Simulation summary

At the HSE06 level, a TaLaO₄(101) slab [I4₁/a] (9.7 Å film) shows a surface energy of 0.94 J/m².

According to PET-OMat-S (machine-learned potential), a Si substitutional on Co in CoTa₂ [I4/mcm] (1 in 8) has an energy of substitution of -0.82 eV.

At the DD-PBE0 level, a neutral S interstitial in SnPdS₄ [C2/m] (36-atom cell) shows a calculated maximum bandgap in the neighbourhood of the Fermi energy of 0.650 eV and a calculated HOMO-LUMO gap of 0.650 eV.

According to GGA-PBEsol, a FeCuCa₂O₃Se(100) slab [P4/nmm] (3.8 Å film) has an average distance from each atom to its closest neighbor of 2.090 Å, a vertical distance between the film's topmost and bottommost nuclei of 4.149 Å and a shortest interatomic contact of 1.860 Å.

According to GGA-PBEsol, a neutral Ga vacancy in MgZn6Ga2 [Immm] (27-atom cell, from the pure elements) has an E_form of 0.15 eV.

According to HSE06, the (100) surface of La3B2N4 [Immm] (5.4 Å film) (remark: doubtful: the cells may differ in a second way, such as a distortion that only some of them made, so their differences needn't come from the stated change) has a vacuum work function of 3.12 eV.

According to SCAN, a neutral Si monovacancy (site 5 of 5) in ordered Si₀.₅Ge₀.₅ [Imm2] (32-atom cell, Ge-rich) (remark: doubtful: it includes the strain energy of another functional's geometry) has an E_form of 3.28 eV.

At the rVV10 level, a 2D sheet of CoO₈Cl₂ [R-3] (2 layers) shows a net magnetization of 0.27 μB/atom.

At the PBEsol+DMFT level, the (11-20) surface of WCo [R-3m] (6.7 Å film) shows a largest lasting magnetic moment of any d shell in the paramagnetic regime of 0.511 Bohr magnetons, a maximum equal-time d-shell moment of 1.546 Bohr magnetons and a quasiparticle mass enhancement of 1.631.

At the GGA-PBEsol level, neutral antisite Fe on the Ga sublattice in Ga₂Fe₃Mn₃ [Pmmm] (32-atom cell, from the pure elements) (remark: doubtful) shows an E_form of 0.52 eV.

According to r²SCAN, the (010) surface of CaRhZn [Pnma] (8.7 Å film) has an electronic density of states near the Fermi level (within about 0.2 eV) of 0.370 states/eV per atom.

At the LDA level, a neutral Li-on-Y antisite in LiYF4 [I41/a] (24-atom cell, from the pure elements) (remark: doubtful: it includes the strain energy of another functional's geometry) shows an E_form of 13.50 eV.

According to r²SCAN, the (001) surface of Sr4GaBi [C2/c] (12.3 Å film) has a conduction band minimum below the vacuum level of 2.45 eV.

At the GGA-PBEsol level, a film, in (010) orientation, of CdGeN₂ (about 14 Å thick (on the ordered crystal's own axes)) shows a unit cell dimension a of 5.424 Å, a lattice parameter b of 5.613 Å, an average distance from each atom to its closest neighbor of 1.929 Å and an out-of-plane distance between the outermost atoms of 12.61 Å.

According to r²SCAN, AlRuCoNb₂ [C2/c] has an electronic density of states near the Fermi level (within about 0.4 eV) of 0.794 states/eV per atom and a ΔE_mix vs. Immm Nb₂Co₂Al and Immm Nb₂Ru₂Al of -4.532 meV/atom.

At the SOGGA level, a Ga₂Rh₂Sr(100) slab [I4/mmm] (4.3 Å film) shows a vacuum work function of 3.77 eV.

At the PET-OMat-S (machine-learned potential) level, a Ca substitutional on La in RhLa₄ [I4₁/amd] (1 in 24) shows an energy of substitution of 0.16 eV.

At the HSE06 level, the (10-10) surface of FeNi2 [P-62m] (17.6 Å film) (remark: doubtful: it includes the strain energy of another functional's geometry) shows a surface energy of 2.01 J/m².

At the rVV10 level, Te substituting for I in BiSeI [P21/m] (1 in 8) (remark: doubtful) shows a total spin moment ms of the cell of 0.333 Bohr magnetons and a maximum atom-resolved spin moment of 0.108 Bohr magnetons.

At the GGA-PBEsol level, a neutral Hf vacancy (site 1 of 3) in Hf3ZrN4 [R3m] (32-atom cell) shows an electronic density of states near the Fermi level (within about 0.4 eV) of 0.325 states/eV per atom.

According to GGA-PBEsol, Pt₂Mo₃Nb₃ [R32] has a formation energy of -0.28 eV atom⁻¹.

According to WC, a Ga₂In₂Mg₇(100) slab [C2/m] (6.8 Å film) has a vacuum work function of 3.46 eV.

According to GGA-PBEsol, Nb₅Te [Cmmm] (remark: without LO-TO splitting) has a highest phonon wavenumber at q = 0 (without LO–TO splitting) of 241 cm-1.

As measured, Bi1.5In0.5Se3 (alloy, R-3m) has a band gap of 0.6 eV (film, optical). At the HSE06 level, a S substitutional on Se (site 2 of 6) in InBi₃Se₆ [P2₁/m] (1 in 24) shows a calculated maximum bandgap in the neighbourhood of the Fermi energy of 0.990 eV and a calculated HOMO-LUMO gap of 0.990 eV.